Simulation summary

When MnFeNi2P2 (Pmn2_1) (+2% uniaxial strain along [100]) is calculated with PET-OMat-S (machine-learned potential), the energy difference ΔE with respect to the unstrained lattice is 2.263 meV/atom and the tension-positive uniaxial stress is 3.335 GPa.
We ran DFT-r2SCAN on Al2WMo (C2/m) and found that its lattice constant a is 5.434 Å, its lattice parameter b is 8.537 Å, its lattice parameter c is 2.717 Å, its density ρ is 9.144 g/cm³, its mean nearest-neighbour distance is 2.690 Å and its β angle of the conventional unit cell is 105.9 degrees.
We ran rev-vdW-DF2 on Nb2W2Se5Te3 (P3m1) (+0.5% biaxial strain in the (0001) plane) and found that its relative change in the (0001) interplanar spacing is -0.114 %.
We ran PBE+D3(BJ) on PtSSe (P3m1) (P3m1 order with 38% unlike pairs) and found that its volume is 20 Å³ per atom.
When SnSiO4 (Cc) (-1.2% uniaxial strain along [010]) is calculated with DFT-r2SCAN (remark: doubtful), the hole effective mass mh* harmonically averaged over directions is 3.911 m₀.
When full-Heusler VFe2Sn is calculated with DFT-r2SCAN (remark: not the ground state; doubtful), the density of states within about 0.2 eV of the Fermi energy is 0.819 states/eV per atom, the ⟨vF⟩ is 2.616 10⁵ m/s, the spin polarization around the Fermi energy is -47.83 % and the maximum atom-resolved spin moment is 2.286 μ_B.
We ran DFT-PBE on GaTaC2 (P6_3mc) and found that its volume is 14 Å³ per atom.
When Li2TaSbO6 (R3) (+0.5% biaxial strain in the (0001) plane) is calculated with DFT (LDA), the volume is 10 Å³ per atom.
When B20 CoSi is calculated with DFT-PBEsol, the shear modulus (VRH average) is 126.7 GPa, the VRH Young's modulus is 323.7 GPa, the second-order elastic constant C11 is 405.8 GPa, the second-order elastic constant C12 is 160.5 GPa and the second-order elastic constant C44 is 129.5 GPa. When it is measured, the C11 is 345.3 GPa (single crystal, 300 K), the C12 is 131.3 GPa (single crystal, 300 K) and the C44 is 115.9 GPa (single crystal, 300 K).
When CoNi2Al (R3m) is calculated with EAM (force field) (remark: doubtful: it relaxed to a cell whose proportions differ from the given one's by over 8%; without LO-TO splitting), the highest Γ-point phonon frequency is 314 cm-1.
We ran MACE-MPA-0 (machine-learned potential) on Mg4Zn3O7 (R3m) and found that its lowest zone-center optical phonon frequency (negative if imaginary) is 66.87 cm-1.
We ran DFT-PBEsol on tetragonal rutile SnO2 (-1% uniaxial strain along [100]) and found that its volume is 12 Å³ per atom. As measured, unstrained SnO2 (P42/mnm) has a volume of 11.97 Å³/atom (diffraction).
We ran rev-vdW-DF2 on CdSnS2 (P4mm) and found that its lattice constant a is 5.031 Å, its lattice parameter c is 3.865 Å, its density ρ is 5.011 g/cm³ and its mean nearest-neighbour distance is 2.645 Å.
We ran DFT-r2SCAN on K4ZnBiAs (R3m) (-1% biaxial strain in the (10-10) plane) and found that its energy difference ΔE with respect to the unstrained lattice is 0.854 meV/atom and its direction-averaged in-plane stress σip (positive for tension) is -0.343 GPa.
We ran DFT-r2SCAN on Sc2InGaSe6 (P-3m1) (remark: without LO-TO splitting) and found that its highest Γ-point phonon frequency is 328 cm-1.
When SnGe3Se4 (Pm) (-1.5% biaxial strain in the (001) plane) is calculated with rev-vdW-DF2, the volume is 24 Å³ per atom.
When vacancy-ordered double perovskite Cs2PbCl6 (Fm-3m) (at 3 GPa) is calculated with DFT (LDA), the volume is 26 Å³ per atom. Measurements on Cs2PbCl6 (Fm-3m) at ambient pressure find a volume of 31.57 Å³/atom (diffraction).
When CdC6 (P6/mmm) is calculated with DFT-PBE, the heat of formation is 0.0 eV per atom.
We ran DFT (LDA) on TaW3S8 (Cm) (-2% biaxial strain in the (100) plane) and found that its volume is 16 Å³ per atom.
When WTiO4 (Cmmm) (+1.2% shear strain between [100] and [010]) is calculated with PET-OMAD-S (machine-learned potential), the energy difference ΔE with respect to the unstrained lattice is 0.084 meV/atom and the shear stress component is 0.349 GPa.
We ran r²SCAN+rVV10 on SnSSe (R3m) (on the lattice of WSSe) and found that its density of states within about 0.2 eV of the Fermi energy is 0.530 states/eV per atom and its ⟨vF⟩ is 7.692 10⁵ m/s.
When Ge2Ga2Te5 (P-3m1) (+2% biaxial strain in the (0001) plane) is calculated with r²SCAN+rVV10 (remark: doubtful), the density of states within about 0.2 eV of the Fermi energy is 0.329 states/eV per atom.
We ran rev-vdW-DF2 on ScSbSeTe2 (Cm) and found that its calculated smallest valence-to-conduction band gap at the same k-point is 0.400 eV.
We ran PBE+D3(BJ)-ATM+SOC on YAlN2 (P-6m2) and found that its calculated smallest valence-to-conduction band gap at the same k-point is 0.436 eV.
We ran MACE-MPA-0 (machine-learned potential) on MgCd2ZnO4 (Amm2) (-3.6% biaxial strain in the (001) plane, other dimensions held) and found that its energy difference ΔE with respect to the unstrained lattice is 26.82 meV/atom and its direction-averaged in-plane stress σip (positive for tension) is -8.891 GPa.
We ran DFT-PBEsol on LaNi3 (R-3m) (+0.5% biaxial strain in the (0001) plane) (remark: doubtful) and found that its density of states within about 0.4 eV of the Fermi energy is 0.826 states/eV per atom.
When GeSi2N4 (P2_1/m) (+2% biaxial strain in the (001) plane) is calculated with GFN1-xTB (tight binding), the electron band mass is 1.15 m₀.
When KBiHf2O6 (P4/mmm) is calculated with PBE0, the calculated smallest valence-to-conduction band gap at the same k-point is 4.847 eV.
We ran PET-OMAD-S (machine-learned potential) on NiGe (Pm-3m) and found that its incompressibility is 140 GPa.
We ran DFT-PBE on DyBi2O4I (P4/mmm) and found that its density ρ is 8.408 g/cm³, its mean nearest-neighbour distance is 2.459 Å, its lattice constant a is 3.951 Å, its lattice parameter c is 9.757 Å and its average nearest-neighbor distance at the 20-coordinate I site is 3.863 Å. Experiment gives it a = 3.906, c = 9.562 Å (diffraction).
When SnPb2S3 (Immm) (+4.5% biaxial strain in the (001) plane) is calculated with PET-MAD-S 1.6 (machine-learned potential), the energy difference ΔE with respect to the unstrained lattice is 29.08 meV/atom and the direction-averaged in-plane stress σip (positive for tension) is 3.794 GPa.
We ran DFT-PBEsol on TlGaNP (R3m) (at 3 GPa) and found that its density ρ is 7.838 g/cm³, its mean nearest-neighbour distance is 2.150 Å and its average nearest-neighbor distance at the 4-coordinate Ga site is 2.015 Å.